Sr6N2BiAs [Fm-3m], on the lattice of Sr6N2BiSb
functional: PET-OMAD-S (machine-learned potential)
lowest optical phonon frequency at Γ (imaginary shown as negative): -26.97 cm^-1

Te3MoO12 [R-3], +0.5% biaxial strain in the (0001) plane
functional: GGA-PBE
E(ε) − E(0): 0.266 meV per atom
avg. in-plane stress (+ = tension): 0.978 GPa

Sb2PI [P3m1], at 6 GPa
functional: r2SCAN+D3(BJ)
lattice parameter along the a axis: 3.836 Å
c lattice constant: 23.81 Å
ρ: 6.592 g/cc
average nearest-neighbour interatomic distance: 2.826 Å
shortest Sb–neighbor distance in the first coordination shell: 2.610 Å
longest center-to-vertex distance in the Sb coordination polyhedron: 3.214 Å

Sr3RbAsSe2 [P4/mmm], -2% biaxial strain in the (001) plane
functional: revPBE
DOS within ~0.2 eV of EF: 0.209 states/eV per atom

TiZr2O6 [P-3m1]
functional: GGA-PBEsol
remark: doubtful: it includes the strain energy of another functional's geometry
heat of formation: -3.29 eV/atom

NiKPS4 [P42/mnm]
functional: GGA-PBEsol
average electron effective mass: 1.04 m0

hexagonal Li3P
functional: WC
volume: 14.8 Å3/atom
experiment: volume = 14.63 Å³/atom (167 K, diffraction)

ordered Ge0.75Si0.25 [P-4m2]
functional: GGA-PBEsol
lattice parameter along the a axis: 3.965 Å
c lattice constant: 5.594 Å
ρ: 4.645 g/cc
average nearest-neighbour interatomic distance: 2.417 Å

Sn2ZrHfS8 [P3m1], +1.6% biaxial strain in the (0001) plane
functional: HSE06@PBE
calculated band gap: 1.89 eV

Ag3IrN [Pm-3m]
functional: r²SCAN
DOS within ~0.2 eV of EF: 0.619 states/eV per atom
near-EF spin polarization: -52.74 %

Al2AsBi [P3m1], on the lattice of Al2AsSb
functional: PET-OMat-S (machine-learned potential)
remark: without LO-TO splitting
highest phonon wavenumber at q = 0 (without LO–TO splitting): 355 cm^-1

AlNiCoTi [P4mm]
functional: vdW-DF-cx
net spin moment: 0.00 μB/atom

Cd3SeTe2 [Imm2]
functional: MACE-MPA-0 (machine-learned potential)
heat of formation: -0.53 eV/atom

NiPdPtFe [Pmmm], +2% uniaxial strain along [010]
functional: GGA-PBEsol
net spin moment: 1.17 μB/atom

MoTaSeTe3, 2D sheet
functional: LDA+SOC
remark: doubtful
work function φ: 5.17 eV

tetragonal PbTiO3 [P4mm], +2.4% biaxial strain in the (100) plane
functional: GGA-PBE
remark: without LO-TO splitting
highest phonon wavenumber at q = 0 (without LO–TO splitting): 764 cm^-1
experiment: unstrained PbTiO3 (tetragonal, P4mm): highest zone-centre phonon = 794 cm⁻¹ (single crystal, A1(LO3) mode, Raman)

Al6As5Sb [P3m1], +1% biaxial strain in the (0001) plane
functional: GGA-PBE
hole eff. mass (directional harmonic avg.): 0.273 m0
E(ε) − E(0): 2.101 meV per atom
avg. in-plane stress (+ = tension): 1.372 GPa

PbSnSbCl [R3m], -1% biaxial strain in the (0001) plane
functional: r²SCAN
volume: 31.3 Å3/atom

Ca3CTe [Pm-3m]
functional: PET-MAD-S 1.6 (machine-learned potential)
G_VRH: 41.74 GPa
polycrystalline Young's modulus (Hill): 99.08 GPa
stiffness matrix element C11: 112.0 GPa
stiffness matrix element C12: 23.17 GPa
stiffness matrix element C44: 40.05 GPa
isotropic Poisson ratio (VRH): 0.187

ordered AlP0.5As0.5 [R3m], +2% biaxial strain in the (0001) plane
functional: GGA-PBEsol
strain perpendicular to the (0001) plane: -1.059 %

K2TeBrF6 [Fm-3m]
functional: r²SCAN
volume: 23.6 Å3/atom

TiZrBa2O6 [P4/mmm], at 4 GPa
functional: GGA-PBEsol
relative volume change: -2.199 %

Ni2CoMn [Pmmm], -3.6% uniaxial strain along [100]
functional: WC
DOS within ~0.4 eV of EF: 1.307 states/eV per atom
highest spin magnetic moment among all atomic sites: 2.578 μB

Ta2Mn2O7 [Fd-3m], +1.6% biaxial strain in the (001) plane, other dimensions held
functional: GGA-PBE
remark: not the ground state
average electron effective mass: 0.39 m0